DFT results

Crystal & Space group & Case & Theory & Remark & Result & expt. \\
\hline
B2 ScCu & Pm-3m & - & GGA-PBEsol & - & mean atomic volume 17 Å³ per atom & volume = 17.26 Å³/atom (diffraction) \\
F4 Sn1 Sr1 & R-3m & S atom occupying a F lattice site (S_F) (next to 3 Sn and 1 Sr), 1/16 substitution & GGA-PBEsol & - & cell parameter a 4.188 Å; lattice parameter c 19.84 Å; average distance from the dopant site to its 4 nearest neighbors 2.681 Å; per-atom volume change ΔV/V_0 4.392 % & - \\
yttrium tantalate & P21 & neutral H interstitial (H_i), pure-element reservoirs, 24-atom supercell & GGA-PBE & - & defect formation energy 1.7 eV & - \\
S2 Se2 Sn1 Zr1 & P2/m & As atom occupying a Se lattice site (As_Se), 1/8 substitution & PET-OMat-S (machine-learned potential) & doubtful: it includes the strain energy of another functional's geometry & energy of substitution 1.6 eV & - \\
Ni2B & I4/mcm & (100) surface, 5.0 Å film & GGA-PBEsol & - & average DOS within approximately ±0.2 eV of the Fermi level 0.636 states/eV per atom & - \\
Mo1 Se7 Te1 W3 & Cm & neutral Se monovacancy (V_Se) (site 5 of 7), pure-element reservoirs, 24-atom supercell & r²SCAN+rVV10 & doubtful: it includes the strain energy of another functional's geometry & defect formation energy 3.7 eV & - \\
(110)-oriented Ge1 Si3 surface & Pmma & slab thickness 6.9 Å, H-passivated & GGA-PBEsol & - & electron affinity 3.6 eV & - \\
Co1 Mn1 Ni6 & P4/mmm & - & GGA-PBE & - & cell parameter a 3.545 Å; lattice parameter c 7.115 Å & - \\
Ba3 Nb2 O12 Sc2 Sr1 & P4mm & - & GGA-PBE & doubtful & hole effective mass (harmonic mean over directions) 1.592 m_0 & - \\
HfSSe & P3m1 & sheet, 3 layers & DFT-LDA & doubtful & electron affinity 5.7 eV & - \\
(10-10)-oriented B1 C1 Zr2 surface & R-3m & d_slab = 4.8 Å & AM05 & - & average DOS within approximately ±0.2 eV of the Fermi level 0.636 states/eV per atom & - \\
(0001)-oriented hexagonal lithium antimonide surface & - & d_slab = 12.5 Å & GGA-PBE & - & surface energy γ 0.4 J m-2 & - \\
(11-20)-oriented As3 Ga1 In2 surface & P3m1 & d_slab = 6.3 Å & PBE+D3 & - & ionisation energy 4.9 eV & - \\
Pb1 Sn1 Te2 & P4/nmm & neutral Te monovacancy (V_Te) (next to 5 Pb and 1 Sn), simulation box of 32 atoms & GGA-PBEsol & - & average nearest-neighbor outward relaxation at the defect site -0.142 Å; displacement d_max of the most displaced host atom 0.556 Å & - \\
Bi1 I2 S2 Sb1 & Pmc21 & - & PBE+D3(BJ) & - & enthalpy of formation -0.6 eV atom⁻¹ & - \\
K3RbPd6Te8 & C2 & - & GGA-PBE & - & enthalpy of formation -0.6 eV atom⁻¹ & - \\
hexagonal close-packed aluminum & - & neutral O interstitial (O_i), pure-element reservoirs, 36-atom supercell & GGA-PBE & doubtful: it includes the strain energy of another functional's geometry & defect formation energy -3.1 eV & - \\
(001)-oriented Nb1 P1 Se1 surface & Immm & d_slab = 6.2 Å & GGA-PBE & - & average DOS within approximately ±0.2 eV of the Fermi level 0.522 states/eV per atom & - \\
SnGe4 & Cm & neutral Ge vacancy (site 5 of 5), 30-atom cell & GGA-PBEsol & - & average DOS within approximately ±0.4 eV of the Fermi level 0.270 states/eV per atom & - \\
Co1 Fe7 & Im-3m & - & LAK & - & average DOS within approximately ±0.4 eV of the Fermi level 0.495 states/eV per atom; electron spin polarization in an energy window around E_F -55.95 %; largest local spin magnetic moment μ_spin 2.743 μB & - \\
GaAlN2 & R3m & (11-20) surface, 4.7 Å film & WC & - & electron affinity 4.1 eV & - \\
In4 K3 Na1 Te8 & P422 & - & r²SCAN & - & electron band mass 0.28 m_0 & - \\
zirconium ditelluride & P-3m1 & neutral H interstitial (H_i), simulation box of 27 atoms & PBE+D3(BJ) & - & displacement d_max of the most displaced host atom 0.275 Å & - \\
Ga1 In3 N4 & P3m1 & neutral In monovacancy (V_In) (site 2 of 3), simulation box of 32 atoms & GGA-PBE & - & total spin moment per cell 2.975 μB; largest local spin magnetic moment μ_spin 0.559 μB & - \\
Se1 Te2 & P1 & - & DFT-LDA & - & ΔH_mix from the P3121 end members Te and Se -25.85 meV/atom & - \\
Hf1 Si2 Ti1 & P21/m & - & SevenNet-l3i5 (machine-learned potential) & - & mean atomic volume 16 Å³ per atom & - \\
(11-20)-oriented Cd1 Sb2 Sn1 surface & P3m1 & d_slab = 9.2 Å & optB88-vdW & - & surface energy γ 0.4 J m-2 & - \\
antimony triselenide & Pnma & - & DFT-LDA & doubtful & electron band mass 0.16 m_0 & electron mass = 2.2 m_e \\
cubic perovskite barium stannate & - & - & GGA-PBEsol & doubtful & hole effective mass (harmonic mean over directions) 0.966 m_0 & - \\
N8 Si3 Sn3 & P-6 & neutral N monovacancy (V_N) (next to 1 Si), simulation box of 28 atoms & BLYP & - & calculated highest occupied to lowest unoccupied eigenvalue gap 0.000 eV & - \\
CsRbCd2Br6 & Fm-3m & - & GGA-PBEsol & - & electron band mass 0.15 m_0 & - \\
Ag1 Co6 In4 Pd1 & Pmm2 & - & GGA-PBE & - & net magnetization 0.6 μB per atom & - \\